At the hybrid DFT (HSE06) level, rhombohedral MgAl2Se4 (space group R-3m) shows a calculated E_g (direct) of 2.05 eV. According to hybrid DFT (HSE06), orthorhombic AlPO4 (space group Cmmm) has a calculated E_g (direct) of 5.45 eV, a ρ_calc of 4.22 g/cm^3 and an energy above the lowest-energy combination of other phases of 355 meV/atom. Experimentally, AlPO4 (trigonal, P3121) has a density of 2.566 g/cm³ (293 K). According to hybrid DFT (HSE06), tetragonal Li6Mg5In4Cl20 (space group I4/mmm) has a calculated E_g (direct) of 4.53 eV. At the hybrid DFT (HSE06) level, orthorhombic K2SrCdSb2 (space group Pmc21) shows a calculated E_g (direct) of 0.90 eV. According to hybrid DFT (HSE06), CsSrHTe (space group P-6m2) has a calculated E_g (direct) of 2.84 eV. According to hybrid DFT (HSE06), cubic YCr2Ga (space group Fm-3m) has a calculated E_g (direct) of 1.68 eV. At the r²SCAN+rVV10 level, tetragonal Na2AlBS4 (space group I-4) shows a calculated E_g (direct) of 4.24 eV. According to hybrid DFT (HSE06), ThPtSn (space group F-43m) has a calculated E_g (direct) of 1.24 eV. At the hybrid DFT (HSE06) level, CoAlO3 (space group R3c) shows a calculated E_g (direct) of 3.89 eV. At the hybrid DFT (HSE06) level, BiSbS3 (space group P21/m) shows a calculated E_g (direct) of 1.37 eV. According to hybrid DFT (HSE06), rhombohedral RbTlO2 (space group R-3m) has a calculated E_g (direct) of 2.20 eV, a ρ_calc of 8.02 g/cm^3 and an energy above the lowest-energy combination of other phases of -33 meV/atom. According to hybrid DFT (HSE06), tetragonal RaPdH3 (space group I4/mmm) has a calculated E_g (direct) of 1.11 eV and a ρ_calc of 7.58 g/cm^3. According to r²SCAN+rVV10, monoclinic LiYCl4 (space group P2/c) has a calculated E_g (direct) of 4.72 eV. At the hybrid DFT (HSE06) level, orthorhombic RhPS (space group Pca21) shows a calculated E_g (direct) of 2.52 eV. According to PBE0, Zn4TiSnO8 (space group Pmc21) has a calculated E_g (direct) of 4.16 eV, a calculated band-gap energy (incl. SOC) of 4.15 eV and a ρ_calc of 5.87 g/cm^3. At the hybrid DFT (HSE06) level, orthorhombic Si5H4 (space group Imma) shows a calculated E_g (direct) of 2.02 eV. According to hybrid DFT (HSE06), sulvanite Cu3NbSe4 (space group P-43m) has a calculated E_g (direct) of 2.70 eV. Experiment gives it a smallest direct gap of 2.45 eV (powder, optical absorption). According to hybrid DFT (HSE06), tetragonal CaZn4O5 (space group I-4) has a calculated E_g (direct) of 3.06 eV. At the hybrid DFT (HSE06) level, CuAuCl2 (space group C2/c) shows a calculated E_g (direct) of 2.49 eV. According to hybrid DFT (HSE06), orthorhombic SnICl (space group Pnma) has a calculated E_g (direct) of 3.15 eV and a calculated band-gap energy (incl. SOC) of 2.97 eV. According to hybrid DFT (HSE06), trigonal KLiGa2Sb2 (space group P3m1) has a calculated E_g (direct) of 0.90 eV. According to hybrid DFT (HSE06), monoclinic Ba2YTiO5(OH) (space group Cm) has a calculated E_g (direct) of 4.48 eV. At the hybrid DFT (HSE06) level, Li8ThO6 (space group R-3) shows a calculated E_g (direct) of 6.33 eV. At the hybrid DFT (HSE06) level, rhombohedral CuZnTeI (space group R3m) shows a calculated E_g (direct) of 2.30 eV, a ρ_calc of 5.52 g/cm^3 and an energy above the lowest-energy combination of other phases of 11 meV/atom. At the hybrid DFT (HSE06) level, K2BaSiTe4 (space group I-42m) shows a calculated E_g (direct) of 1.81 eV. According to hybrid DFT (HSE06), orthorhombic LaBO3 (space group Pnma) has a calculated E_g (direct) of 6.77 eV. According to hybrid DFT (HSE06), orthorhombic Rb2Ni3S4 (space group Fmmm) has a calculated E_g (direct) of 2.61 eV. At the hybrid DFT (HSE06) level, hexagonal RaSrAs2 (space group P-6m2) shows a calculated E_g (direct) of 1.04 eV. According to r²SCAN+D4, tetragonal Li2HgO2 (space group I4/mmm) has a calculated E_g (direct) of 3.54 eV. According to hybrid DFT (HSE06), tetragonal ZnSiP2 (space group P-4m2) has a calculated E_g (direct) of 1.46 eV. Experimentally, ZnSiP2 (I-42d) has a smallest direct gap of 3.03 eV (80 K, thermoreflection). At the r²SCAN+rVV10 level, trigonal BaCdSe2 (space group P3m1) shows a calculated E_g (direct) of 1.23 eV. At the hybrid DFT (HSE06) level, LuScTeO6 (space group P312) shows a calculated E_g (direct) of 4.93 eV.